DFT results

With revTPSS, we obtain for cubic perovskite SrNbO3 (space group Pm-3m) (uniaxial strain ε = +2% along [001]) a D(E) averaged from about 0.2 eV below to about 0.2 eV above E_F of 0.238 states/eV per atom.
Calculations on Fe3SnGe (space group R3m) with MACE-MPA-0 (machine-learned potential) yield a Voigt–Reuss–Hill shear modulus of 42.98 GPa, a Young's modulus (Voigt–Reuss–Hill average) of 110.8 GPa, a second-order elastic constant C11 of 172.2 GPa, a second-order elastic constant C12 of 84.53 GPa, a second-order elastic constant C13 of 32.12 GPa and a second-order elastic constant C33 of 154.2 GPa.
With LDA, we obtain for CsCl-type YZn (-1% equibiaxial strain in (111)) a D(E) averaged from about 0.2 eV below to about 0.2 eV above E_F of 1.175 states/eV per atom, an average v_F of 2.730 10⁵ m/s, an E_strained − E_unstrained of 1.732 meV per atom and an avg. in-plane stress (+ = tension) of -1.464 GPa.
Calculations on BeZnSTe (space group Cm) (-0.8% equibiaxial strain in (001)) with PBEsol yield an average volume per atom of 20.1 Å³ per atom.
Calculations on MgCu6Zn (space group P4/mmm) with r²SCAN yield a unit cell dimension a of 3.686 Å, a unit cell dimension c of 7.332 Å, a mass per unit volume of 7.852 g/cc, a nearest-neighbor distance averaged over all atoms of 2.570 Å, a minimum first-shell distance around Cu of 2.557 Å and a d_max from Cu to its first coordination shell of 2.642 Å.
Calculations on SrSnO3 (space group R-3) (-2% uniaxial strain along [0001]) with PBEsol yield an average volume per atom of 14.5 Å³ per atom. When unstrained SrSnO3 (Pnma) is measured, the volume is 13.07 Å³/atom (diffraction).
With WC, we obtain for Ba2BiTaO6 (space group P4/mmm) (external pressure of 16 GPa) a D(E) averaged from about 0.2 eV below to about 0.2 eV above E_F of 0.116 states/eV per atom.
With PBE+rVV10L, we obtain for Cd2WMoO8 (space group P2) (remark: doubtful: the k-points may have missed a band edge, or a crossing of bands) a conduction-band effective mass of 1.58 m0.
With HSE06@PBE, we obtain for Ga4TeSe3 (space group P3m1) (uniaxial strain ε = +1.5% along [11-20]) (remark: doubtful: the step to a band edge, which was taken from another method's bands, may not hold here) a theoretical E_g (direct) of 0.644 eV.
Calculations on half-Heusler HfNiSn (space group F-43m) with PBE yield a directional harmonic mean hole mass ⟨1/m_h*⟩⁻¹ of 0.548 m0.
Calculations on Ga4As3Bi (space group Pmm2) (-0.75% equibiaxial strain in (001)) with r²SCAN yield a d_max from As to its first coordination shell of 2.487 Å and a lattice strain Δd/d_0 of the (001) planes of 0.626 %.
With MACE-MPA-0 (machine-learned potential), we obtain for LiO (space group P4_2/mmc) a lowest q = 0 optical phonon frequency ν_opt (minus sign if imaginary) of -547.5 1/cm.
Calculations on a sheet of HfSeTe (+0.75% biaxial strain in its plane) with PBEsol yield a D(E) averaged from about 0.2 eV below to about 0.2 eV above E_F of 0.215 states/eV per atom, an E_strained − E_unstrained of 0.859 meV per atom and a mean normal membrane stress (tension positive) of 0.539 N/m.
Calculations on rock-salt ZrN (space group Fm-3m) with PBEsol yield a D(E) averaged from about 0.2 eV below to about 0.2 eV above E_F of 0.336 states/eV per atom and an average v_F of 10.14 10⁵ m/s.
With r²SCAN, we obtain for HfTiSi4 (space group Amm2) (remark: doubtful: it includes the strain energy of another functional's geometry) a formation energy per atom of -0.54 eV per atom.
With PBEsol, we obtain for PdNiSi (space group P63/mmc) a unit cell dimension a of 3.962 Å, a unit cell dimension c of 5.393 Å, a mass per unit volume of 8.751 g/cc and a nearest-neighbor distance averaged over all atoms of 2.410 Å.
With PET-OMAD-S (machine-learned potential), we obtain for KSn2PCl6 (space group P4/mmm) a lowest q = 0 optical phonon frequency ν_opt (minus sign if imaginary) of -49.02 1/cm.
With PBEsol, we obtain for BaSrTi2O6 (space group Amm2) (biaxially strained by +1% in the (010) plane, cell otherwise fixed) a conduction-band effective mass of 0.68 m0.
Calculations on PdNiGe2 (space group Pmn2_1) with rev-vdW-DF2 yield a D(E) averaged from about 0.2 eV below to about 0.2 eV above E_F of 0.323 states/eV per atom.
With PBEsol, we obtain for Li4NbO4 (space group I4/m) (+2% equibiaxial strain in (001)) a unit cell dimension a of 7.786 Å, a unit cell dimension c of 3.206 Å, a mass per unit volume of 3.155 g/cc, a nearest-neighbor distance averaged over all atoms of 1.942 Å, a minimum first-shell distance around O of 1.942 Å and a d_max from O to its first coordination shell of 2.053 Å.
Calculations on Al3PAsSb (space group P3m1) with PBE0@PBE yield a theoretical E_g of 1.86 eV.
With PBEsol, we obtain for Pb3Sn (space group P-4m2) a D(E) averaged from about 0.2 eV below to about 0.2 eV above E_F of 0.245 states/eV per atom.
Calculations on K2ClBr (space group P4/mmm) with SCAN yield a theoretical E_g (direct) of 5.404 eV.
Calculations on PtAgCuAl (space group Pmmm) (uniaxial strain ε = +2.4% along [001]) with PET-OMat-S (machine-learned potential) yield an E_strained − E_unstrained of 2.781 meV per atom and a uniaxial tensile stress (negative in compression) of 2.487 GPa.